DFT results

Formula & Space group & System & Functional & Remark & Theoretical band gap [eV] & observed \\
\hline
InGa$_2$YN$_4$ & I-4m2 & - & PBEsol & - & 0.28 & - \\
BiRuTi & P-62m & at 2 GPa & PBE & - & 0.00 & - \\
In$_2$SeS & R3m & - & HSE06@PBE & - & 1.13 & - \\
HgZn3S2Se2 & Amm2 & +2% biaxial strain in the (010) plane, other dimensions held & WC & - & 0.62 & - \\
Rh$_3$YC & Pm-3m & +3% uniaxial strain parallel to [111] & PBE0 & - & 0.00 & - \\
In$_6$Se$_5$S & - & 2D sheet, in-plane strain: -1.2%, biaxial & HSE06@PBE & - & 2.68 & - \\
BaVO3 & Pm-3m & - & PW91 & - & 0.00 & - \\
BiSb$_5$Se$_9$ & - & 2D sheet, uniaxial ΔL/L$_0$ = +1.6% along the in-plane direction orthogonal to a shortest lattice vector & HSE06@PBE & doubtful: the k-points may have missed a band edge, or a crossing of bands & 0.97 & - \\
Sn$_4$S$_5$Se$_3$ & Cm & Cm atomic arrangement with 46% mixed pairs & PBEsol0 & - & 2.06 & SnS1.25Se0.75 (alloy, P-3m1): optical gap = 1.71 eV (300 K, piezoreflectance) \\
ScBiSe$_2$Te & - & 2D sheet & WC & - & 1.52 & - \\
HgZn$_2$MgSe$_4$ & Pmm2 & +0.5% (001) biaxial strain & HSE06@PBE & - & 1.52 & - \\
Ge3SSeTe & Cm & +2.25% shear strain between [010] and [001] & revPBE & - & 0.50 & - \\
FeNiSe$_2$ & P-4m2 & - & PBE & not the ground state & 0.00 & - \\
HfZrBa$_2$O$_6$ & P4/mmm & - & HSE06@PBE & - & 5.10 & - \\
Ga$_3$NPAs & Imm2 & - & LDA & - & 0.00 & - \\
ZnHgSiTe$_4$ & I-4 & - & HSE06 & - & 1.77 & - \\